| compound | symmetry | system | experiment | theory | remark | result |
|---|---|---|---|---|---|---|
| trigonal ordered TiS1.5Se0.5 | P3m1 | - | - | optB88-vdW | - | density of states within about 0.2 eV of the Fermi energy 0.173 states/eV per atom |
| hexagonal ZrMoN2 | P-6m2 | biaxial ε∥ = +1%, (10-10) plane | - | DFT-r2SCAN | doubtful | average Fermi velocity 2.462 10⁵ m/s |
| orthorhombic CsCuI3 | C2221 | - | - | MACE-MPA-0 (machine-learned potential) | without LO-TO splitting | top zone-centre optical mode 199 cm⁻¹ |
| Ti2Si | R-3m | - | - | rev-vdW-DF2 | - | density of states within about 0.2 eV of the Fermi energy 0.538 states/eV per atom; VRH shear modulus G 33.85 GPa; VRH-averaged elastic modulus E 91.54 GPa; second-order elastic constant C11 117.8 GPa; second-order elastic constant C12 91.94 GPa; second-order elastic constant C13 90.01 GPa |
| trigonal Hf2TiN3 | P-3m1 | - | - | PET-MAD-S 1.6 (machine-learned potential) | - | ΔHf -1.93 eV atom⁻¹ |
| rhombohedral ordered Hf0.6Zr0.4N | R-3m | - | - | MACE-MPA-0 (machine-learned potential) | - | volume 11.9 Å³/atom |
| Ca2TiRuO6 | I4/m | - | - | DFT-PBE | - | calculated band gap 0.00 eV |
| trigonal ordered Ga0.25Al0.75N | P3m1 | - | Ga0.25Al0.75N (alloy, wurtzite, P63mc): band gap = 5.25 eV (film, 300 K, deep-UV photoluminescence) | HSEsol | - | calculated direct gap Eg,dir 4.473 eV |
| SnSi3Ge4 | Pmm2 | -4.5% biaxial strain in the (001) plane | - | DFT-PBEsol | - | volume 21.6 Å³/atom |
| hexagonal Ni4MgGe | P-6m2 | at 10 gigapascals | - | PET-MAD-S 1.6 (machine-learned potential) | - | volume 11.1 Å³/atom |
| trigonal Pb2CGe | P3m1 | - | - | PET-OMAD-S (machine-learned potential) | - | lowest zone-centre optic mode frequency (negative when imaginary) 38.21 cm⁻¹ |
| cubic MgLiF3 | Pm-3m | - | - | DFT-PBEsol | - | ΔHf -3.13 eV atom⁻¹ |
| rhombohedral InGaPAs | R3m | biaxial ε∥ = +1.5%, (0001) plane | - | DFT (LDA) | - | volume 24.0 Å³/atom |
| CdSnSTe | R3m | - | - | DFT-PBE | - | ΔHf -0.36 eV atom⁻¹ |
| cubic strontium plumbate | Pm-3m | - | - | MACE-MPA-0 (machine-learned potential) | - | lowest zone-centre optic mode frequency (negative when imaginary) -90.65 cm⁻¹ |
| zinc-blende beryllium sulfide | - | -1% uniaxial strain parallel to [001] | - | PBE+D3(BJ) | - | calculated direct gap Eg,dir 5.651 eV |